Computed values

YAcSe2 (yttrium actinium selenide) in R3m, rhombohedral was studied in r²SCAN, where its density equals 7.01 g cm⁻³, its formation energy with respect to competing phases equals 36 meV per atom, its energy of cohesion equals 5.21 eV per atom and its electronic DOS g(E_F) equals 0.28 per eV per atom.
LiZnN (lithium zinc nitride) in P63mc, hexagonal was studied in rev-vdW-DF2, where its cell volume per atom equals 11.3 Å3/atom. Experiment gives LiZnN (F-43m) a volume of 9.67 Å³/atom (diffraction).
Within r²SCAN, AcCuO3 in Pm-3m is found to have a photon-energy span of the hyperbolic band of 0.00 eV, a C* (CIE L*C*h) of 10, a CIELAB lightness of 70, an a* (+ red, − green) of 5, a colour coordinate b* of 8 and a solar absorptance of a flat surface of 51 %.
PN2H (phospham) in Cc, monoclinic was studied in DD-RSH-CAM, where its calculated band-gap energy equals 7.59 eV.
Within r²SCAN, Sc2B3 (scandium boride) in R-3m, rhombohedral is found to have a density of 3.52 g cm⁻³, a formation energy with respect to competing phases of 11 meV per atom, an energy of cohesion of 6.13 eV per atom and an electronic DOS g(E_F) of 0.46 per eV per atom.
Within r²SCAN+rVV10, perovskite ThTaN3 is found to have a net magnetization of 0.00 μB/atom.
Within PBEsol, YbAgAs (ytterbium silver arsenide) in P-62m, hexagonal is found to have a PBEsol (∂P/∂T)_V at 300 K of 3.96 MPa/K.
Within r²SCAN, intermetallic LiPt2Al in I4/mmm, tetragonal is found to have a density of 13.20 g cm⁻³, an energy of cohesion of 5.15 eV per atom and an electronic DOS g(E_F) of 0.167 per eV per atom.
BaRh2Si2 (barium rhodium silicide) in I4/mmm, tetragonal was studied in PBEsol, where its cell volume per atom equals 19.7 Å3/atom.
KTi2N3 (potassium titanium nitride) in P-3m1, trigonal was studied in PBEsol, of the electrons alone, at long wavelengths, where its refraction index equals 3.303 and its optical anisotropy Δn equals 1.241.
RbBeBr3 in Immm was studied in r²SCAN+rVV10, where its cell volume per atom equals 29.9 Å3/atom.
Within PBEsol, intermetallic Pd3Ga7 in Im-3m, cubic is found to have an average linear CTE at 300 K from full quasi-harmonic PBEsol calculations of 13.1 10⁻⁶/K and a fraction of the positive thermal expansion canceled by negative-Grüneisen modes at 300 K (PBEsol) of 5 %.